| crystal | space group | measured | functional | result |
|---|---|---|---|---|
| rhombohedral SnAs$_{2}$S | R3m, no. 160 | - | r2SCAN+rVV10 | ΔH$_{f}$ -0.20 eV atom⁻¹ |
| rhombohedral ScGaI$_{6}$ | R3, no. 146 | - | HSE06 hybrid DFT | calculated minimum direct band gap 2.17 eV |
| Mn5F12 | R-3 | - | r2SCAN+U | calculated band gap 0.83 eV |
| LiPaCu2P2 | P-3m1 | - | r2SCAN meta-GGA | maximum local moment m$_{max}$ 0.97 Bohr magnetons; spontaneous magnetization 0.00 T; Fermi-level spin polarization magnitude 0.0 %; energy by which FM order is favored over the best competing order -17 meV per magnetic atom |
| hexagonal ScPdAl | P-62m, no. 189 | - | r2SCAN meta-GGA | magnetization M 0.00 μB per atom |
| monoclinic Be$_{6}$B$_{2}$O$_{9}$ | C2, no. 5 | - | r2SCAN meta-GGA | ΔH$_{f}$ -2.81 eV atom⁻¹ |
| LiZnN | F-43m | density = 4.61 g/cm³ (antifluorite type) | r2SCAN+rVV10 | ρ 5.03 g/cm³; cohesive energy (E$_{coh}$) 3.12 eV atom⁻¹ |
| rhombohedral RbYTe$_{2}$ | R-3m, no. 166 | - | r2SCAN meta-GGA | magnetization M 0.00 μB per atom |
| NaY(CO3)2 | P222 | - | r2SCAN meta-GGA | average volume per atom 16.4 Å^3/atom |
| monoclinic Cu$_{2}$SnS$_{3}$ | C2, no. 5 | Cu2SnS3 (Cc): volume = 20.11 Å³/atom (diffraction) | r2SCAN+rVV10 | average volume per atom 19.8 Å^3/atom |
| hexagonal LiEuSb | P6$_{3}$/mmc, no. 194 | - | r2SCAN meta-GGA | ρ 5.79 g/cm³; decomposition energy ΔE$_{d}$ (compound minus competing phases) 63 meV/atom; cohesive energy (E$_{coh}$) 3.15 eV atom⁻¹; DOS at E$_{F}$ 0.18 per eV per atom |
| rhombohedral FeVO$_{3}$ | R-3, no. 148 | - | r2SCANh | ΔH$_{f}$ -2.34 eV atom⁻¹ |